Simulation summary

1. BaSrAl4S4Se4 [C222]: HSE06+BSE refractive index at 589 nm including excitonic effects 2.426
2. Ba2Ac2O4IBr [Amm2]: HSE06+BSE refractive index at 589 nm including excitonic effects 2.137
3. SrPbSn2O6 [Imm2]: HSE06+BSE refractive index at 589 nm including excitonic effects 2.324
4. Mg4Si3GeN8 [P1], -1.2% uniaxial strain along [010]: HSE06+BSE refractive index at 589 nm including excitonic effects 2.202
5. ZnLu2O4 [Fd-3m]: HSE06+BSE refractive index at 589 nm including excitonic effects 2.044
6. ilmenite-type MgGeO3 [R-3]: HSE06+BSE refractive index at 589 nm including excitonic effects 1.905; vs measured: MgGeO3 (phase not stated): refractive index 1.755 (at 589 nm, middle principal value)
7. CaMg7O8 [P3m1]: G0W0+BSE refractive index at 589 nm including excitonic effects 1.691
8. MgZnHfO4 [Cm]: HSE06+BSE refractive index at 589 nm including excitonic effects 1.975
9. GaAl2N3 [P-3m1], +2.4% shear strain between [0001] and [1-100]: HSE06+BSE refractive index at 589 nm including excitonic effects 2.499; vs measured: GaAl2N3 (alloy, P63mc): refractive index 2.174 (film, in the basal plane, prism coupling at 632.8 nm)
10. AcZn2PN4 [I-42m], under biaxial strain of +0.75% in the (100) plane: HSE06+BSE refractive index at 589 nm including excitonic effects 2.562
11. ordered AuBr0.5I0.5 [P4_2cm]: G0W0+BSE refractive index at 589 nm including excitonic effects 2.683
12. rhombohedral LaAlO3 [R-3c], +2.4% uniaxial strain along [1-100], other dimensions held: HSE06+BSE refractive index at 589 nm including excitonic effects 2.151; vs measured: unstrained LaAlO3 (R-3c): refractive index 2 (single crystal, at 611 nm)
13. YTi2TaO8 [I-4m2]: HSE06+BSE refractive index at 589 nm including excitonic effects 2.311
14. SrBrCl [P4/nmm], 1 + 1 superlattice: HSE06+BSE refractive index at 589 nm including excitonic effects 1.935
15. beta-SiC, +1.5% biaxial strain in (110), no Poisson relaxation: HSE06+BSE refractive index at 589 nm including excitonic effects 2.770; vs measured: unstrained SiC (β, F-43m): refractive index 2.647 (at 589 nm)
16. c-BP, under uniaxial strain of +1% in the [110] direction: HSE06+BSE refractive index at 589 nm including excitonic effects 3.224; vs measured: unstrained BP (zincblende, F-43m): refractive index 3.1 (visible range)